Simulation summary

[r2SCAN meta-GGA] gray antimony (Sb), substitutional tin, sublattice concentration 1/32: lattice parameter a = 4.325 angstrom, lattice parameter c = 11.66 angstrom, average nearest-neighbor distance at the 6-coordinate dopant site = 3.143 angstrom, per-atom volume change ΔV/V0 = -0.504 %
[DFT (PBE)] Mg3Sc (Pm-3m), (111) surface, 5.2 Å film: electronic density of states near the Fermi level (within about 0.2 eV) = 1.370 states/eV per atom
[MACE-MPA-0 (machine-learned potential)] cubic NaTa2O6 (Fd-3m): volume per atom = 17 Å³ per atom
[DFT (PBE)] monoclinic YSc4N5 (C2/m), (100) surface plane, film thickness 14.1 Å: mean distance to the closest neighbouring atom = 2.156 angstrom, film thickness measured between the outermost atomic centers = 12.61 angstrom, shortest nearest-neighbor distance = 2.016 angstrom
[DFT (PBEsol)] tetragonal SnO2 (tin dioxide) (I4/m): theoretical largest energy gap near the Fermi level = 1.867 eV, theoretical energy of the lowest unoccupied state relative to the highest occupied state = 1.867 eV [measured: SnO2 (P42/mnm): band gap = 3.3 eV (powder, diffuse-reflectance absorption edge)]
[DFT (PBEsol)] orthorhombic ordered Cd0.25Mg0.25Zn0.5O (Amm2): density ρ = 5.110 g/cc, mean distance to the closest neighbouring atom = 1.989 angstrom, lattice parameter a = 3.319 angstrom, unit-cell parameter b = 7.854 angstrom, lattice parameter c = 8.264 angstrom, average bond length from Zn to its 4 closest atoms = 1.984 angstrom
[DFT-LDA] hexagonal Sc2OSSe (P63mc), (11-20) surface plane, film thickness 5.3 Å: theoretical direct band gap = 1.421 eV
[DFT (PBEsol)] CsCl-type HfCo: electronic density of states near the Fermi level (within about 0.2 eV) = 1.047 states/eV per atom, average band velocity magnitude at EF = 3.558 10⁵ m/s, maximum local spin moment = 0.708 μB
[HSE06 hybrid DFT] orthorhombic MgGeP2 (magnesium germanium phosphide) (Pna21), (010) surface plane, film thickness 4.1 Å: theoretical direct band gap = 2.329 eV [measured: bulk MgGeP2 (sphalerite, F-43m): band gap = 2.0 eV]
[r2SCAN+SOC] Sn2SiGe3 (P3m1), Sb substituting for Ge (next to 1 Si and 3 Sn), 1 in 12 (remark: doubtful: it includes the strain energy of another functional's geometry): energy of substitution = 0.7 eV
[DFT (PBE)] rhombohedral ordered GaP0.5As0.25Sb0.25 (R3m), neutral gallium vacancy (next to 3 P and 1 Sb), 32-atom simulation cell, with respect to the elemental phases (remark: doubtful): energy of formation = 2.6 eV
[DFT (PBE)] In4AlP5 (Cm), As substituting for P (site 1 of 5), 1 in 15: lattice parameter a = 7.191 angstrom, unit-cell parameter b = 4.152 angstrom, lattice parameter c = 17.13 angstrom, average nearest-neighbor distance at the 4-coordinate dopant site = 2.626 angstrom, per-atom volume change ΔV/V0 = 0.740 %